Calculated properties

compound, symmetry, expt., method, remark, result
CaAu2GeSe2S2, C2, -, HSE06, -, calculated smallest direct gap 1.95 eV; calculated Eg^SOC 1.64 eV; calculated direct band gap with SOC 1.89 eV
CaWON2, P1, -, HSE06, -, calculated smallest direct gap 3.76 eV; calculated Eg^SOC 3.52 eV; calculated direct band gap with SOC 3.71 eV
K2TlAl3F12, R-3m, -, HSE06, -, calculated smallest direct gap 6.84 eV; calculated Eg^SOC 6.41 eV; calculated direct band gap with SOC 6.51 eV
hexagonal lanthanum sesquioxide, P-3m1, "band gap = 5.4 eV (single crystal, optical absorption edge); La2O3 (C-form, Ia-3): optical gap = 5.6 eV (film, onset of strong absorption, UV absorption edge)", HSE06, -, calculated smallest direct gap 5.42 eV; calculated Eg^SOC 5.27 eV
C12H10Ho2O16, P-1, -, HSE06, 4f levels left out, calculated smallest direct gap 4.72 eV
Ge3SeS2, P21/m, -, GW (G0W0 from r2SCAN), -, calculated smallest direct gap 1.39 eV; renormalisation factor Z at the valence-band maximum 0.76; quasiparticle weight at the conduction band minimum 0.78; calculated Eg^SOC 1.00 eV; calculated direct band gap with SOC 1.38 eV
Mn2Cm3Sb3O14, R-3m, -, r2SCAN+U, -, calculated smallest direct gap 1.39 eV; calculated Eg^SOC 1.31 eV
NaTlF4, P3121, -, HSE06, -, calculated smallest direct gap 4.28 eV; calculated Eg^SOC 4.23 eV; calculated direct band gap with SOC 4.25 eV
ordered PbI0.75Br1.25, P3m1, -, r2SCAN+rVV10, -, calculated smallest direct gap 2.61 eV; calculated Eg^SOC 1.94 eV
CsCdAlCl6, P312, -, HSE06, -, calculated smallest direct gap 5.72 eV; calculated Eg^SOC 5.71 eV
Cs2BeH4, Pnma, -, r2SCAN, -, calculated smallest direct gap 4.78 eV
barium zinc fluoride, I41/a, -, HSE06, -, calculated smallest direct gap 7.54 eV; calculated Eg^SOC 7.54 eV
Nd4Cu(TeO3)5Cl3, C2, -, HSE06, 4f levels left out, calculated smallest direct gap 3.06 eV; calculated Eg^SOC 2.89 eV; calculated direct band gap with SOC 2.96 eV
NiRhNbO6, P42nm, -, HSE06, -, calculated smallest direct gap 1.15 eV
LiCaNp2O8, Cm, -, r2SCAN+U, -, calculated smallest direct gap 1.39 eV; calculated Eg^SOC 1.01 eV
LiAgPuF6, P-31c, -, HSE06, -, calculated smallest direct gap 3.09 eV
MgGeF6·6H2O, P21/c, -, HSE06, -, calculated smallest direct gap 7.22 eV; calculated Eg^SOC 7.22 eV
BiRuO4, Cmcm, -, HSE06, -, calculated smallest direct gap 2.12 eV
Rb2VBr4Cl2, I4/mmm, -, HSE06, -, calculated smallest direct gap 1.75 eV
DyUSe4, C2/m, -, HSE06, 4f levels left out, calculated smallest direct gap 1.74 eV
Cs4Rb2SbAs, P-6m2, -, HSE06, -, calculated smallest direct gap 0.81 eV; calculated Eg^SOC 0.53 eV; calculated direct band gap with SOC 0.67 eV
BaPd2S3, P41212, -, r2SCAN, -, calculated smallest direct gap 1.18 eV
Na2AgCuF8, P-1, -, HSE06, -, calculated smallest direct gap 3.61 eV; calculated Eg^SOC 3.49 eV
C14H13AgBF4N5, P-1, -, HSE06, -, calculated smallest direct gap 3.21 eV; calculated Eg^SOC 3.17 eV